Compound  Symmetry  Case  expt.  Functional  Remark  Result
Sc$_4$TiN$_4$P  Cm  -3% equibiaxial strain in (100)  -  GGA-PBEsol  -  density of states within about 0.2 eV of the Fermi level 0.208 states/eV per atom; mean in-plane stress, positive in tension -12.39 GPa
HfMo2ReS8  No. 156  -  -  PBE+D3(BJ)  -  density of states within about 0.4 eV of the Fermi level 0.265 states/eV per atom; spin polarisation near the Fermi level 14.61 %; largest spin moment on one atom 0.398 μB
scheelite-type yttrium orthovanadate  -  -  YVO4 (I41/amd): band gap 3.5 eV (host of activated phosphor)  GGA-PBEsol  -  calculated smallest direct gap 2.720 eV
Cd$_2$GeSiO$_6$  R3  -  -  r²SCAN  without LO-TO splitting  highest zone-center phonon 746 cm-1
Cu$_2$InGaO$_4$  C2/m  +1% [001] uniaxial strain  -  r²SCAN  -  lattice constant a 11.60 Å; lattice constant b 3.117 Å; lattice constant c 5.520 Å; density 6.323 g/cm³; mean distance to the nearest neighbour 1.897 Å; shortest distance from Ga to its first shell of neighbours 1.990 Å
Sc2PCl  Fmmm  -  -  LDA  without LO-TO splitting  highest zone-center phonon 361 cm-1
Pb4SSeTe2  Pmm2  -1.6% biaxial strain in the (010) plane  -  r²SCAN  doubtful  hole mass (harmonic mean over directions) 0.112 m_e
CrNbS$_4$  Cmmm  -2.25% equibiaxial strain in (001)  -  GGA-PBEsol  -  lattice constant a 7.844 Å; lattice constant b 7.966 Å; lattice constant c 3.427 Å; density 4.237 g/cm³; mean distance to the nearest neighbour 2.306 Å; shortest distance from Cr to its first shell of neighbours 2.278 Å
MoCrO$_6$  Amm2  +1.2% equibiaxial strain in (001)  -  GGA-PBEsol  -  lattice constant a 6.971 Å; lattice constant b 5.732 Å; lattice constant c 5.561 Å; density 3.646 g/cm³; mean distance to the nearest neighbour 1.688 Å; shortest distance from Cr to its first shell of neighbours 1.581 Å
Ta2Nb3CN4  Amm2  -  -  GGA-PBEsol  -  lattice constant a 2.857 Å; lattice constant b 2.950 Å; lattice constant c 25.52 Å; density 10.94 g/cm³; mean distance to the nearest neighbour 2.212 Å
dicesium trisulfide (Cs$_2$S$_3$)  Cmc2$_1$  -  -  HSE06  -  calculated smallest direct gap 2.439 eV
CoPtNi$_2$  Pmmm  -  -  EAM (force field)  without LO-TO splitting  highest zone-center phonon 294 cm-1
SnCSiO6  P2  -  -  LDA  -  density 3.772 g/cm³; mean distance to the nearest neighbour 1.512 Å; lattice constant a 4.685 Å; lattice constant b 5.396 Å; lattice constant c 4.937 Å; β of the conventional cell 116.0 °
ordered Si$_{0.5}$Ge$_{0.5}$  P6$_3$/mmc  -  -  GFN1-xTB (tight binding)  -  density of states within about 0.2 eV of the Fermi level 0.496 states/eV per atom; mean Fermi velocity 6.302 10⁵ m/s; energy relative to the P3m1 structure 368.8 meV/atom
CaCo$_2$As$_2$  I4/mmm  -  ordered moment 0.37 μB (for Co, 10 K, saturation magnetisation)  r²SCAN  -  density of states within about 0.2 eV of the Fermi level 0.434 states/eV per atom; spin polarisation near the Fermi level 14.69 %; largest spin moment on one atom 0.854 μB
ordered CdS0.25Se0.25Te0.5  R3m, #160  +3% biaxial strain parallel to (0001)  -  GGA-PBE  -  volume 33.1 Å³/atom
α-calcium fluoride  -  -  a = 5.46 Å (cubic), density 3.18 g/cm³ (CaF2 type)  GGA-PBEsol  -  lattice constant a 5.418 Å; density 3.260 g/cm³; mean distance to the nearest neighbour 2.346 Å; shortest distance from F to its first shell of neighbours 2.346 Å; longest distance from F to its first shell of neighbours 2.346 Å
10H-ZnS  P63mc  -0.5% uniaxial strain along [11-20]  unstrained ZnS (10-layer polytype, P63mc): volume 19.76 Å³/atom (diffraction)  GGA-PBEsol  -  volume 19.2 Å³/atom
Sc$_3$InAl$_2$N$_6$  Cm  -  -  GGA-PBEsol  -  shortest distance from In to its first shell of neighbours 2.210 Å; longest distance from In to its first shell of neighbours 2.305 Å
VPtSSe$_3$  P3m1  [1$\bar{1}$00], [0001] shear strain component = +4.5%  -  PBE+D3(BJ)  -  density of states within about 0.2 eV of the Fermi level 0.464 states/eV per atom; spin polarisation near the Fermi level 76.81 %; largest spin moment on one atom 1.266 μB; energy relative to the unstrained cell 3.245 meV/atom; shear stress 1.118 GPa
thortveitite-type indium germanate  C2/m  -  volume 12.54 Å³/atom (diffraction)  GGA-PBEsol  -  volume 13.0 Å³/atom
hexagonal Sb$_2$Ge$_2$Te$_5$  P$\bar{3}$m1  -  density 6.441 g/cm³ (trigonal, X-ray density), a = 4.225, c = 17.239 Å (hexagonal)  rev-vdW-DF2  -  density 6.291 g/cm³; mean distance to the nearest neighbour 3.003 Å; lattice constant a 4.276 Å; lattice constant c 17.12 Å; mean distance from the Sb site to its 6 nearest neighbours 3.103 Å
Au$_3$Ag$_4$In$_5$  Cm  -1.5% equibiaxial strain in (010)  -  optB88-vdW  doubtful  energy relative to the unstrained cell 3.451 meV/atom
Ba$_2$NiTl$_2$O$_6$  Aea2  -  -  PBE+U  -  largest spin moment on one atom 1.710 μB
SnSb$_2$Te$_4$  -  two-dimensional structure, -1.5% in-plane biaxial strain  -  GGA-PBEsol  -  energy relative to the unstrained cell 3.537 meV/atom; mean in-plane stress, positive in tension -1.683 N/m
SnPtS$_4$  P$\bar{3}$m1  +1.5% equibiaxial strain in (0001)  -  PBE+D3(BJ)  -  calculated smallest direct gap 1.137 eV
Co3CuTe4  P2/m  -  -  MACE-MPA-0 (machine-learned potential)  -  formation energy -0.05 eV/atom
BaCu$_2$S$_3$  Cmcm  -  -  PET-OMat-S (machine-learned potential)  -  bulk modulus 43 GPa
NbMoN$_2$  P$\bar{3}$m1  -  -  AM05  -  formation energy -1.05 eV/atom
Hf5C4N  R-3m  -  -  MACE-MPA-0 (machine-learned potential)  -  elastic constant C44 197.7 GPa; Poisson's ratio (Hill average) 0.215; longitudinal speed of sound in a polycrystal 6.498 km/s; transverse speed of sound in a polycrystal 3.916 km/s; elastic Debye temperature 557.4 K
MgZnSn$_2$O$_6$  R3  -1% equibiaxial strain in (0001)  -  GGA-PBE  -  energy relative to the unstrained cell 2.708 meV/atom; mean in-plane stress, positive in tension -3.458 GPa
LiBaB$_3$S$_6$  Cc  +3% equibiaxial strain in (001)  -  HSE06@PBE  -  calculated smallest direct gap 4.003 eV